V (Im-3m, no. 229), at 10 GPa / EAM (force field) / volume 13.2 Å³/atom [experimental value: V (Im-3m) at ambient pressure: volume 13.88 Å³/atom (diffraction)]
In3P2As (Cm, no. 8), Cm order with 39% unlike pairs / PET-OMAD-S (machine-learned potential) / volume 26.3 Å³/atom
NiCuAl6 (P-6m2, no. 187) / PET-OMat-S (machine-learned potential) / volume 15.2 Å³/atom
SnSi5 (P3m1, no. 156) / r2SCAN / volume 22.3 Å³/atom
Ca2TiVO6 (P4/mmm) / CHGNet 0.3.0 (machine-learned potential) / volume 11.6 Å³/atom
TiV2NbO8 (Cmmm, no. 65) / CHGNet 0.3.0 (machine-learned potential) / volume 11.0 Å³/atom
Cd2HgS2Se (P3m1, no. 156), -0.8% biaxial strain in the (0001) plane / PET-MAD-S 1.6 (machine-learned potential) / volume 26.5 Å³/atom
Mg2Cd3S4Se (R3m, no. 160) / SevenNet-0 (machine-learned potential) / volume 25.7 Å³/atom
Li2O (Fm-3m), at 12 GPa / PET-MAD-S 1.6 (machine-learned potential) / volume 7.1 Å³/atom [experimental value: Li2O (Fm-3m) at ambient pressure: volume 8.26 Å³/atom (diffraction)]
Ga2AlSb3 (I-4m2, no. 119) / PBEsol / volume 28.8 Å³/atom
AuCdPb8 (C222) / PBE / volume 31.0 Å³/atom
Nb3WO8 (P2/m, no. 10) / PBE / volume 11.8 Å³/atom
CoPd (P-6m2, no. 187) / PBEsol / volume 12.8 Å³/atom
Ti2CN (R-3m, no. 166), +3% biaxial strain in the (0001) plane / PBEsol / volume 10.0 Å³/atom
KO3Br (R3m, no. 160) / SevenNet-l3i5 (machine-learned potential) / volume 18.4 Å³/atom [experimental value: volume 16.95 Å³/atom (diffraction)]
ZrTiO4 (I-4m2, no. 119), +2% biaxial strain in the (001) plane / LDA / volume 12.7 Å³/atom